Calculated properties

Task: estimate the PBE+D3(BJ) result for In3Al3N4P2 (Amm2, orthorhombic) (remark: doubtful: the average over energy may be far from the value at the Fermi level itself, and can even change the other way).
Answer: DOS near EF (about ±0.4 eV) 0.164 states/eV per atom

Task: estimate the PET-MAD-S 1.6+D3(BJ) (machine-learned potential) result for AlPS4 (P-42c, tetragonal) (+1% equibiaxial strain in (001)).
Answer: V/N 24.4 A^3/atom
Experimentally, unstrained AlPS4 (P222) has a volume of 23.99 Å³/atom (diffraction).

Task: estimate the PBEsol result for VTi2HfO8 (P-4m2, tetragonal) (+2.4% equibiaxial strain in (001)).
Answer: DOS near EF (about ±0.4 eV) 0.279 states/eV per atom, degree of spin polarisation around EF 76.96 %, largest local magnetic moment (spin contribution) 0.835 Bohr magnetons and mean in-plane normal stress in the tension-positive convention 7.074 GPa

Task: estimate the LDA result for NiAl3N (Pm-3m, cubic) (lattice fixed to that of Fe3NiN).
Answer: total magnetic moment per atom 0.00 μB/atom

Task: estimate the PBE+D3(BJ) result for CsRbI2 (P4/mmm).
Answer: effective mass of electrons 0.31 m_e

Q: What does MACE-MPA-0 (machine-learned potential) give for MnCoFe2B2 (Fmm2, orthorhombic)?
A: The heat of formation is -0.31 eV/atom.

Q: What does PBE give for SnCaSe2 (R-3m, rhombohedral) (+2.25% biaxial strain in (11-20), no Poisson relaxation)?
A: The orientationally averaged effective hole mass (harmonic average) is 0.293 m_e, the strain energy per atom is 9.321 meV/atom and the mean in-plane normal stress in the tension-positive convention is 2.330 GPa.

Q: What does PBE give for lonsdaleite Si (+1% biaxial strain in (10-10), no Poisson relaxation)?
A: The lowest zone-center optical phonon frequency (negative if imaginary) is 106.9 cm^-1.

Q: What does PBEsol give for AgCo (Pm-3m, cubic)?
A: The DOS near EF (about ±0.2 eV) is 1.237 states/eV per atom, the Fermi velocity averaged over the Fermi surface is 3.097 10⁵ m/s, the degree of spin polarisation around EF is -72.93 % and the largest local magnetic moment (spin contribution) is 1.738 Bohr magnetons.

Task: estimate the HSE06@PBE result for Ca5Ga2As6 (Pbam) (at 0.5 GPa).
Answer: calculated bandgap 0.73 eV

Task: estimate the PBEsol result for cubic GaP (+1% equibiaxial strain in (110)).
Answer: orientationally averaged effective hole mass (harmonic average) 0.205 m_e, strain energy per atom 2.121 meV/atom and mean in-plane normal stress in the tension-positive convention 1.818 GPa
In the lab, unstrained GaP (sphalerite, F-43m) shows a hole mass of 0.67 m_e.

Task: estimate the PBE result for marcasite-type RuAs2 (Pnnm) (+2% biaxial strain in the (001) plane) (remark: doubtful).
Answer: orientationally averaged effective hole mass (harmonic average) 1.080 m_e

Q: What does PBEsol give for MoW2 (Fmmm, orthorhombic)?
A: The DOS near EF (about ±0.2 eV) is 0.494 states/eV per atom and the Fermi velocity averaged over the Fermi surface is 7.799 10⁵ m/s.

Q: What does rigid-ion Morse (force field) give for ZrGeO4 (Pmn21, orthorhombic)?
A: The bulk modulus is 270 GPa.
Experimentally, ZrGeO4 (I41/a) has a bulk modulus of 238 GPa (high-pressure angle-dispersive powder X-ray diffraction).

Task: estimate the PBE result for ilmenite-type BiAgO3 (remark: doubtful).
Answer: DOS near EF (about ±0.2 eV) 0.220 states/eV per atom

Task: estimate the r²SCAN result for Ru2PtNi (Cmmm) (on the lattice of Fe2PtNi).
Answer: total magnetic moment per atom 0.05 μB/atom